{"formula": "rokühnite (H4FeO2Cl2)", "case": "(110) surface, 11.5 Å thin film", "xc": "PBE", "surface energy [J/m²]": 0.1}
{"formula": "InGaAl2N4", "sg": "I-4", "case": "(100) surface, 4.5 Å thin film", "xc": "LDA", "surface energy [J/m²]": 2.5}
{"formula": "TiMoN2", "sg": "P-6m2", "case": "(11-20) surface, 7.1 Å film", "xc": "PBE", "electron work function [eV]": 4.0}
{"formula": "HfO2", "sg": "P21212", "xc": "HSE06@PBE", "theoretical band gap E_g [eV]": 5.7, "lab value": "HfO2 (phase not stated): band gap 6.0 eV (gate dielectric)"}
{"formula": "ZnInAlO4", "sg": "R3m", "case": "(11-20) surface, 8.2 Å thin film", "xc": "r2SCAN+D3(BJ)", "ionisation energy [eV]": 6.2}
{"formula": "GaAlN2", "sg": "P3m1", "case": "V_Ga^{0} defect, 36 atoms/cell", "xc": "PBEsol", "net magnetic moment of the simulation cell (spin only) [μB]": 2.999, "highest spin magnetic moment among all atomic sites [μB]": 0.409}
{"formula": "MgO (magnesium monoxide)", "case": "(110) surface, 10.5 Å thin film", "xc": "PBEsol", "theoretical minimum vertical band gap [eV]": 1.993, "lab value": "bulk MgO (Fm-3m): band gap 7.8 eV"}
{"formula": "Si8C7Ge", "sg": "Pm", "xc": "r2SCAN", "DOS near E_F (about ±0.4 eV) [states/eV per atom]": 0.066}
{"formula": "β-carborundum", "xc": "LAK", "theoretical widest band gap in the vicinity of the Fermi level [eV]": 2.191, "theoretical gap between the highest occupied and lowest unoccupied levels [eV]": 2.191, "lab value": "band gap 2.4 eV (3C, zincblende, 298 K)"}
{"formula": "L10 MnGa", "sg": "P4/mmm", "case": "(101) surface, 10.9 Å thin film", "xc": "PBE", "surface energy [J/m²]": 1.3}
{"formula": "NiAl3 (nickel trialuminide)", "sg": "P2_1/m", "case": "(010) surface, 7.2 Å thin film", "xc": "PBE", "remark": "doubtful", "DOS near E_F (about ±0.2 eV) [states/eV per atom]": 0.503}
{"formula": "K3Na3B2S6", "sg": "P-1", "case": "V_S^{0} defect (site 2 of 3), 28 atoms/cell", "xc": "HSE06", "remark": "doubtful", "theoretical widest band gap in the vicinity of the Fermi level [eV]": 1.780}
{"formula": "PbMnI4", "sg": "R-3m", "case": "Cl_I defect (next to 3 Mn), site fraction 1/16", "xc": "HSEsol", "theoretical widest band gap in the vicinity of the Fermi level [eV]": 2.826, "theoretical gap between the highest occupied and lowest unoccupied levels [eV]": 2.826, "net magnetic moment of the simulation cell (spin only) [μB]": 20, "highest spin magnetic moment among all atomic sites [μB]": 4.626}
{"formula": "InGa3Se3S", "sg": "P3m1", "case": "Pb_In defect, site fraction 1/4", "xc": "PBE+D3(BJ)", "lattice parameter along the a axis [Å]": 3.803, "c-axis lattice parameter [Å]": 16.09, "mean distance between the dopant and its 4 nearest neighbours [Å]": 2.773, "volume change per atom [%]": 1.178}
{"formula": "ScAlB2N4", "sg": "Pm", "xc": "r2SCAN", "hole eff. mass (directional harmonic avg.) [m0]": 1.306, "ω_max(Γ) of the simulation cell [cm^-1]": 1071}
{"formula": "SrCo2P2", "sg": "I4/mmm", "xc": "PBEsol", "lattice parameter along the a axis [Å]": 3.727, "c-axis lattice parameter [Å]": 11.44, "lab value": "a = 3.794, c = 11.61 Å (ThCr2Si2 type)"}